Computed values

formula & symmetry & case & method & remark & result & experimental value \\
\hline
Ba3Sb2S4Te2 & R-3m, no. 166 & - & HISS+SOC & - & calculated energy gap 0.86 eV & - \\
Ca2PbBr6 & C2/m, no. 12 & (001) plane strained biaxially by -1.2% & r2SCAN+D3(BJ) & - & lowest zone-center optical phonon frequency (negative if imaginary) 16.39 1/cm & - \\
Cd3Mg2Te5 & I-4m2 & - & DFT-PBEsol & - & calculated E_g^dir 1.252 eV & Cd0.6Mg0.4Te (alloy, F-43m): band gap = 2.35 eV (film, 5 K) \\
TaNb3As2P2 & Cm & -3.6% biaxial strain in the (001) plane & HSE03+SOC & - & calculated energy gap 0.00 eV & - \\
Nb3W2Mo & Amm2, no. 38 & - & DFT-PBEsol & without LO-TO splitting & maximum zone-center phonon frequency (no LO-TO splitting) 257 1/cm & - \\
γ-CuTi-type TiAg & - & - & revTPSS & doubtful: it includes the strain energy of another functional's geometry & formation energy -0.07 eV atom⁻¹ & formation enthalpy = -3.199 kJ/mol (powder, direct synthesis calorimetry) \\
Zr2ZnAl3 & R-3m, no. 166 & - & DFT-r2SCAN & - & formation energy -0.59 eV atom⁻¹ & - \\
BeZn3S2Se2 & Cmm2, no. 35 & (001) plane strained biaxially by +0.5% & DFT-r2SCAN & - & ε_s 8.8 & - \\
eta-AuSn4 & Ccce & -3% uniaxial strain along [100] & DFT-r2SCAN & without LO-TO splitting & maximum zone-center phonon frequency (no LO-TO splitting) 141 1/cm & - \\
TaTiMoRh & P4mm, no. 99 & - & SCAN & - & atomic volume 15.5 A^3/atom & - \\
CoPtNi2GeSi & P4mm, no. 99 & - & DFT-HSE06 & - & D(E) averaged from about 0.4 eV below to about 0.4 eV above E_F 0.429 states/eV per atom & - \\
LiFeHf2O6 & R3, no. 146 & - & DFT-r2SCAN & - & net magnetization 0.50 Bohr magnetons per atom & - \\
PtRuAl2 & Fm-3m, no. 225 & - & DFT-PBEsol & - & room-temperature resistivity 5.3 micro-ohm cm & - \\
YLuAl2O6 & R-3 & on the lattice of YScAl2O6 & DFT-HSE06 & - & calculated E_g^dir 6.488 eV & - \\
Rh3PtGa2 & P2/m, no. 10 & - & SevenNet-l3i5 (machine-learned potential) & - & lowest zone-center optical phonon frequency (negative if imaginary) 60.69 1/cm & - \\
LuTaS4 & P2/c, no. 13 & - & HSE03 & - & transverse elastic wave velocity in the polycrystal 2.266 km/s; Debye temperature Θ_D from the average sound velocity 273.0 K & - \\
AsTe2 & C2/m & - & DFT-r2SCAN & - & lowest zone-center optical phonon frequency (negative if imaginary) 37.44 1/cm & - \\
SrO4 & P2/m, no. 10 & - & rVV10 & - & lowest zone-center optical phonon frequency (negative if imaginary) -33.51 1/cm & - \\
BaSrSe2O6 & R-3, no. 148 & ε_[1-100] = +0.5%, uniaxial & DFT-r2SCAN & - & E_strained − E_unstrained 0.083 meV per atom; uniaxial stress σ (positive in tension) 0.303 GPa & - \\
SrIn2 & P4/nmm & - & DFT-PBEsol & - & calculated energy gap 0.00 eV & - \\
KSrHgBi & F-43m, no. 216 & - & PET-MAD-S 1.6 (machine-learned potential) & - & lowest zone-center optical phonon frequency (negative if imaginary) 35.51 1/cm & - \\
Zr2TaC2N & I4/mmm, no. 139 & - & DFT-PBEsol & - & atomic volume 11.9 A^3/atom & - \\
8H-ZnS & P63mc & +0.8% biaxial strain in the (11-20) plane & DFT-PBEsol & - & E_strained − E_unstrained 1.065 meV per atom; average in-plane stress (tensile positive) 1.111 GPa & - \\
CsRbThGeS4 & P2/m, no. 10 & - & mBEEF & - & hole conductivity effective mass (directional harmonic mean) 0.744 mₑ & - \\